DFT results

Calculations on the (11-20) surface of ferroelectric LiNbO3 (space group R3c) (10.3 Å film) with PBE0@PBE yield a calculated smallest direct gap of 5.754 eV. As measured, bulk LiNbO3 (R3c) has a smallest direct gap of 3.9 eV (single crystal, 298 K, direct transition). Calculations on a Pb-on-Ta substitution (site 2 of 2) in Ta₃NbC₄ (tantalum niobium carbide) (space group Cmmm) (1 in 12) with DFT (r2SCAN) yield a substitution energy of 8.0 eV. With DFT-LDA, we obtain for K₂AgBi intermetallic (space group Cmcm) a volume of 33 Å³/atom. As measured, K2AgBi (C2221) has a volume of 35.01 Å³/atom (diffraction). With r2SCAN+SOC, we obtain for Ga substituting for Si in WSiC2 (space group R3m) (1 in 7) a density of states within about 0.4 eV of the Fermi level of 0.331 states/eV per atom. Calculations on the (001) surface of HfGeO4 (space group I41/a) (10.6 Å film) with DFT (r2SCAN) yield a calculated band gap of 4.5 eV. Calculations on GaPN₂O(010) surface (space group Cm) (8.8 Å film) with DFT (PBEsol) yield an electron affinity of 4.4 eV. With DFT (PBE), we obtain for the (100) surface of ScNbO4 (space group Pmn21) (5.1 Å film) (remark: doubtful: it includes the strain energy of another functional's geometry) a surface energy of 0.7 J/m2. Calculations on ScGa₃O₆ (scandium gallium oxide) (space group R3̄) with DFT (PBEsol) yield a density of 5.432 g/cm³, a mean distance to the nearest neighbour of 1.935 Å, a lattice constant a of 5.144 Å, a lattice constant c of 14.01 Å, a mean distance from Ga to its 3 nearest neighbours of 1.937 Å and a mean distance from Sc to its 3 nearest neighbours of 2.098 Å. With DFT (PBE), we obtain for a P-on-N substitution in Ti₂CN (space group R3̄m) (1 in 7) a density of states within about 0.4 eV of the Fermi level of 0.322 states/eV per atom. Calculations on a neutral In vacancy (site 2 of 2) in InAl2Sb3 (space group P1) (24-atom cell, from the pure elements) with SCAN (remark: doubtful: it includes the strain energy of another functional's geometry) yield a formation energy of 2.8 eV. With optB88-vdW, we obtain for a neutral H interstitial in BaCuB2O5 (space group C2) (27-atom cell) (remark: doubtful) a net spin moment of the cell of 0.189 μB and a largest spin moment on one atom of 0.489 μB. Calculations on the (11-20) surface of Ba2ScTaS6 (space group R-3) (10.6 Å film) with hybrid DFT (HSE06) yield a calculated smallest direct gap of 1.660 eV. With SevenNet-l3i5 (machine-learned potential), we obtain for a K-on-Ba substitution in BaH₂ (barium hydride) (space group Fm3̄m) (1 in 16) a substitution energy of 1.7 eV. With DFT (PBEsol), we obtain for the (11-20) surface of MgHgZnTe3 (space group P3m1) (4.5 Å film) a mean distance to the nearest neighbour of 2.652 Å, a distance between the film's outermost nuclei of 2.943 Å and a shortest distance between two atoms of 2.563 Å. With HSE06@PBE, we obtain for Hf3SSe5 (space group Cm) a calculated smallest direct gap of 1.480 eV. With r2SCAN+rVV10, we obtain for a sheet of GeBiSbTe4 (space group R3m) (1 layer) (remark: doubtful: it includes the strain energy of another functional's geometry) a formation energy of -0.1 eV/atom. With DFT (r2SCAN), we obtain for HfTa₂O₆ (hafnium tantalum oxide) (space group P3̄m1) (remark: doubtful: it includes the strain energy of another functional's geometry) a formation energy of -3.0 eV/atom. With PBE+D3(BJ), we obtain for Sb substituting for W (site 2 of 2) in TaNbW2S8 (space group Pmm2) (1 in 4) a density of states within about 0.4 eV of the Fermi level of 0.363 states/eV per atom. With DFT (PBEsol), we obtain for a neutral Ti-on-Hf antisite defect (site 2 of 2) in Hf₂ZrTiSi₈ (hafnium zirconium titanium silicide) (space group Pm) (24-atom cell) a density of states within about 0.4 eV of the Fermi level of 0.256 states/eV per atom. Calculations on a neutral Ni-on-S antisite defect in rhombohedral NiS (30-atom cell, Ni-rich) with DFT (PBE) (remark: doubtful: it includes the strain energy of another functional's geometry) yield a formation energy of 1.2 eV. With DFT (r2SCAN), we obtain for a Cd-on-Al substitution in Ga₃AlP₂As₂ (space group P1) (1 in 4) a lattice constant a of 3.954 Å, a lattice constant b of 6.844 Å, a lattice constant c of 6.828 Å, a mean distance from the doped site to its 4 nearest neighbours of 2.539 Å and a change in volume per atom of 1.232 %. With DFT (PBE), we obtain for In₂Al₂SbPAs₂ (space group Pm) a formation energy of -0.3 eV/atom. Calculations on La₄Hf₃ZrO₁₄ (lanthanum hafnium zirconium oxide) (space group R3̄m) with MACE-MPA-0 (machine-learned potential) yield a shear modulus (Hill average) of 86.40 GPa, a Young's modulus (Hill average) of 221.6 GPa, a highest zone-centre vibration of the computed cell of 717.7 cm⁻¹, an energy of mixing from La2Zr2O7 and La2Hf2O7 in the Fd-3m structure of -0.649 meV/atom, a Poisson's ratio (Hill average) of 0.282 and a longitudinal speed of sound in a polycrystal of 6.221 km/s. With WC, we obtain for Ti₂Rh₃Co₃ intermetallic (space group P4̄m2) a density of states within about 0.4 eV of the Fermi level of 1.169 states/eV per atom, a spin polarisation near the Fermi level of -23.21 % and a largest spin moment on one atom of 0.993 μB.